We ran GFN1-xTB (tight binding) on 2H-WSe2 (space group P63/mmc) and found that its volume per atom is 18.9 A^3/atom. In the lab, WSe2 (P63/mmc) shows a volume of 20.26 Å³/atom (diffraction).

When Ba2IrMnO6 (space group I4/mmm) is calculated with PBE+U, the magnetic moment per atom is 0.00 μB/atom.

We ran GGA-PBE on GaBNP (space group P3m1) and found that its Hill-averaged shear modulus G_H is 118.6 GPa, its isotropic Young's modulus in the Voigt–Reuss–Hill (VRH) scheme is 283.3 GPa, its C11 is 334.1 GPa, its C12 is 69.26 GPa and its C13 is 43.48 GPa.

We ran GGA-PBEsol on rock-salt indium mononitride (space group Fm3̄m) and found that its Hill-averaged shear modulus G_H is 104.9 GPa, its isotropic Young's modulus in the Voigt–Reuss–Hill (VRH) scheme is 263.2 GPa, its C11 is 287.8 GPa, its C12 is 124.8 GPa and its C44 is 124.1 GPa.

We ran r²SCAN on BaAlSn (space group P-6m2) (on the lattice of BaAlGe) and found that its minimum optical phonon frequency ω_min at the Γ point (imaginary modes negative) is -68.69 1/cm.

When GdScO3 (space group P3m1) is calculated with SevenNet-0 (machine-learned potential), the C11 is 204.9 GPa, the C12 is 156.5 GPa, the C13 is 79.14 GPa, the C33 is 134.5 GPa and the C44 is 56.40 GPa.

When Ga4AlSb5 (space group I-4) is calculated with GGA-PBE, the electron band mass is 0.02 mₑ.

When HfTiVN₃ (space group I4mm) (biaxial ε_∥ = +1.2%, (001) plane) is calculated with rev-vdW-DF2, the density of electronic states g(E) within roughly 0.2 eV on either side of the Fermi level is 0.548 states/eV per atom.